Calculated properties

formula; symmetry; case; theory; remark; result; experiment
HfTi3O8; C222; -1% biaxial strain in the (001) plane; GGA-PBEsol; doubtful; hole effective mass (harmonic mean over directions) 2.357 m_e; -
rhombohedral ordered In0.25Ga0.75Sb; R3m; -; GGA-PBE; -; formation energy from the elements -0.13 eV atom⁻¹; -
cubic KScTi2O6; Fm-3m; -; MACE-MPA-0 (machine-learned potential); -; cell volume per atom 11.5 A^3/atom; -
Hf3NbN4; Pm-3m; -; SevenNet-l3i5 (machine-learned potential); -; "polycrystalline longitudinal sound velocity 5.731 km s⁻¹; polycrystalline shear wave velocity 2.865 km s⁻¹; ΘD (elastic) 424.0 K"; -
CdI2-type tin(IV) selenide; -; shear strain of +1.8% between the [1-100] and [0001] directions; rev-vdW-DF2; -; "E_strained − E_unstrained 0.250 meV atom⁻¹; τ_shear 0.164 GPa"; -
CuSe3; P4/mmm; -; PBE+D3(BJ); -; formation energy from the elements 0.13 eV atom⁻¹; -
cubic MgNb3; Fm-3m; -; PET-OMAD-S (machine-learned potential); -; energy relative to the Pm-3n phase 1.160 meV atom⁻¹; -
rhombohedral SrCaNCl; R3m; -; PET-OMAD-S (machine-learned potential); -; elastic modulus C44 33.12 GPa; -
rhombohedral ordered Sn0.1Si0.9; R3m; -; PET-OMAD-S (machine-learned potential); -; lowest Γ-point phonon frequency excluding acoustic modes (imaginary reported as negative) 44.12 1/cm; -
rhombohedral PbSnSTe; R3m; +2.4% biaxial strain parallel to (11-20); revPBE; -; "E_strained − E_unstrained 5.229 meV atom⁻¹; average in-plane normal stress (+ tensile, − compressive) 1.058 GPa"; -
trigonal CsSbP2O8; P-3; uniaxial [0001] strain of -1.6%; MACE-MPA-0 (machine-learned potential); -; cell volume per atom 16.1 A^3/atom; unstrained CsSbP2O8 (P-3): volume = 15.50 Å³/atom (293 K, diffraction)
NaGe2N3; Cmc21; -1.5% uniaxial strain along [010]; r²SCAN+D3(BJ)-ATM; -; cell volume per atom 12.0 A^3/atom; -
tetragonal Fe4RhCo3; P4/mmm; -3.6% biaxial strain parallel to (001); optB88-vdW; -; total magnetic moment per atom 2.12 μB per atom; -
Pb2MgSeTe2; I4mm; -; GGA-PBE; -; formation energy from the elements -0.57 eV atom⁻¹; -
hexagonal K3ClBr2; P-6m2; lattice fixed to that of Tl3ClBr2; HSE06@PBE; -; calculated smallest valence-to-conduction band gap at the same k-point 5.566 eV; -
rhombohedral ordered In0.5Ga0.5N; R-3m; -; PET-OMat-S (machine-learned potential); -; cell volume per atom 11.4 A^3/atom; -
monoclinic Pd3Fe; C2/m; -; GGA-PBE; -; mean bond length between the Pd site and its 12 nearest neighbours 2.755 Å; -
GeSb2SeTe3; -; free-standing 2D crystal; GGA-PBEsol; -; "unit-cell parameter a 4.138 Å; mean nearest-neighbour (NN) spacing 2.918 Å; vertical height h between the lowest and highest atoms 10.65 Å"; -
orthorhombic ordered Ba0.5Sr0.5TiO3; Amm2; +1.2% biaxial strain parallel to (001); SevenNet-l3i5+D3(BJ) (machine-learned potential); without LO-TO splitting; top zone-centre optical mode 669 1/cm; -
BaCaTi2O6; Amm2; +2% biaxial strain in the (001) plane, other dimensions held; GGA-PBE; without LO-TO splitting; top zone-centre optical mode 666 1/cm; -
hexagonal NbTa2CN2; P-6m2; -; PET-OMAD-S (machine-learned potential); -; "elastic modulus C44 163.2 GPa; Poisson's ratio (Hill) 0.253; polycrystalline longitudinal sound velocity 6.464 km s⁻¹; polycrystalline shear wave velocity 3.716 km s⁻¹; ΘD (elastic) 554.9 K"; -
monoclinic AgAl3; C2/m; initially C2/m; r2SCAN meta-GGA; -; "DOS near EF (about ±0.2 eV) 0.340 states/eV per atom; energy relative to the P-1 phase 0.00 meV atom⁻¹"; -
NbSnSSe3; P3m1; -; r²SCAN+rVV10; -; cell volume per atom 23.1 A^3/atom; -
orthorhombic Pd5CuSn2; Pmm2; -; GGA-PBE; -; DOS near EF (about ±0.2 eV) 0.402 states/eV per atom; -
NbZr2O6; I4/mmm; +3.6% biaxial strain in the (110) plane, other dimensions held; GGA-PBEsol; -; "mean nearest-neighbour (NN) spacing 2.220 Å; d_min(Zr–first shell) 2.238 Å; distance from Zr to its farthest first-shell neighbor 2.242 Å"; -
hexagonal CaMg4Y; P-6m2; -; PET-OMat-S (machine-learned potential); -; elastic modulus C44 17.04 GPa; -
monoclinic RuIr3Si8; C2/m; -; r2SCAN meta-GGA; doubtful: it includes the strain energy of another functional's geometry; formation energy from the elements -0.45 eV atom⁻¹; -
triclinic AlCu; P-1; uniaxial [001] strain of -1%; r²SCAN+D4; -; DOS near EF (about ±0.2 eV) 0.199 states/eV per atom; -
tetragonal MnNiCl4; P4/nbm; -; GGA-PBEsol; -; formation energy from the elements -0.62 eV atom⁻¹; -
AgAuCrO4; Pnma; -; PBE+U; -; formation energy from the elements -1.00 eV atom⁻¹; -
orthorhombic TiSeS; Imma; -; GGA-PBE; -; DOS near EF (about ±0.4 eV) 0.257 states/eV per atom; -
monoclinic Pd3HgCd3Sn; Pm; -; GGA-PBE; -; cell volume per atom 19.1 A^3/atom; -